First-principles data

r²SCAN gives a (100)-oriented film of YNi₂Zn₄ (ca. 10 Å thick, in the ordered crystal's own setting) a DOS within ~0.2 eV of EF of 0.512 states/eV per atom.
r²SCAN predicts that the (100) surface of Rh3Pd [I4/mmm] (5.7 Å film) has a DOS within ~0.2 eV of EF of 1.615 states/eV per atom.
r2SCAN+rVV10 gives a (101̄1)-oriented Ni₃In₂ surface [P6₃/mmc] (film 8.5 angstroms in thickness) a DOS within ~0.2 eV of EF of 0.584 states/eV per atom.
Experimentally, Hf0.5Zr0.5B2 (alloy, P6/mmm) has a Young's modulus of 528.2 GPa (98% dense, micro-indentation). PBEsol predicts that ordered Hf₀.₅Zr₀.₅B₂ [P6/mmm] has a DOS within ~0.2 eV of EF of 0.108 states/eV per atom, a Hill-averaged shear modulus GH of 248.5 GPa, a Young's modulus (Voigt–Reuss–Hill average) of 563.3 GPa, an elastic stiffness constant C11 of 602.9 GPa, an elastic stiffness constant C12 of 64.87 GPa and an elastic stiffness constant C13 of 127.7 GPa.